DFT results

CoPd3Cu4 intermetallic (space group Im-3m) by r²SCAN -> atomic volume 12.9 Å³ per atom
C14 CeOs2 by r²SCAN -> atomic volume 18.2 Å³ per atom
LaVF7 (lanthanum vanadium fluoride) (space group P2_1/c) by r2SCAN+U+rVV10 -> atomic volume 13.0 Å³ per atom
ZnGa2HfS6 (zinc gallium hafnium sulfide) (space group P-1) by r2SCAN+rVV10 -> atomic volume 20.9 Å³ per atom
InVO3 (indium vanadium oxide) (space group I2_12_12_1) by r2SCAN+U -> atomic volume 11.8 Å³ per atom
Fe4GaSb (iron gallium antimonide) (space group P3m1) by r2SCAN+rVV10 -> atomic volume 13.4 Å³ per atom
RuIrO5 (space group Pmn21) by r2SCAN+rVV10 -> atomic volume 11.3 Å³ per atom
RhGaSb2 (rhodium gallium antimonide) (space group Cmce), nonmagnetic calculation by r2SCAN+rVV10 -> atomic volume 20.4 Å³ per atom
Ag3Ga2P3 (silver gallium phosphide) (space group C2/m) by r2SCAN+rVV10 -> atomic volume 19.2 Å³ per atom
CeScCdH7 (cerium scandium cadmium hydride) (space group C2/m) by r2SCAN+rVV10 -> atomic volume 9.8 Å³ per atom
HoNiPb5 (space group P21/m) by r²SCAN -> atomic volume 26.7 Å³ per atom
Mn3Fe9O16 (manganese iron oxide) (space group Pm) by r2SCAN+U -> atomic volume 11.0 Å³ per atom
As2MgSe6Zr (space group Pmc2_1) by r2SCAN+rVV10 -> atomic volume 25.6 Å³ per atom
SiO2 (space group I41/amd) by r²SCAN -> atomic volume 8.5 Å³ per atom; vs expt.: SiO2 (P3221): volume 13.03 Å³/atom (diffraction)
Cu5GaO3S (space group I4/mmm) by r2SCAN+rVV10 -> atomic volume 12.7 Å³ per atom
Li4Pb3Ni3Nb2O16 (space group C2/m) by r2SCAN+U -> atomic volume 11.6 Å³ per atom
O4SiV2 (space group Fddd) by r²SCAN -> atomic volume 10.7 Å³ per atom
CsCuF4 (cesium copper fluoride) (space group I4/mcm) by r2SCAN+U -> atomic volume 19.6 Å³ per atom
Ca2Sc2O5 (calcium scandium oxide) (space group Pbam) by r²SCAN -> atomic volume 12.4 Å³ per atom
Br5P (space group P4/nmm) by r2SCAN+rVV10 -> atomic volume 33.9 Å³ per atom; vs expt.: Br5P (Pbcm): volume 32.83 Å³/atom (diffraction)
cubic antiperovskite BiCa3N by r2SCAN+rVV10 -> atomic volume 23.1 Å³ per atom; vs expt.: volume 23.36 Å³/atom (diffraction)
FeCo2Sn3As4 (iron cobalt tin arsenide) (space group C2/c), nonmagnetic calculation by r2SCAN+rVV10 -> atomic volume 17.7 Å³ per atom
Cu3WSe5 (space group P3) by r2SCAN+rVV10 -> atomic volume 20.2 Å³ per atom
CuAu-ordered Ga2SbAs (space group P-4m2) by r2SCAN+rVV10 -> atomic volume 25.4 Å³ per atom
Cu4WSe5 (copper tungsten selenide) (space group P-1) by r2SCAN+rVV10 -> atomic volume 21.0 Å³ per atom
STe2 (space group C2) by r2SCAN+rVV10 -> atomic volume 29.9 Å³ per atom
Ge2In2Te5 (space group P1) by r2SCAN+rVV10 -> atomic volume 32.1 Å³ per atom
CdIn2GeAs4 (space group I-42m) by r²SCAN -> atomic volume 26.9 Å³ per atom
BaLaGe3 (space group I-42d) by r²SCAN -> atomic volume 29.1 Å³ per atom
InAlBi2 (space group P2/m) by r2SCAN+rVV10 -> atomic volume 33.5 Å³ per atom
FeO4RbSi (space group P31c) by r2SCAN+U -> atomic volume 16.1 Å³ per atom
Li5AgHg3Sb4 (lithium silver mercury antimonide) (space group P-42m) by r2SCAN+rVV10 -> atomic volume 22.1 Å³ per atom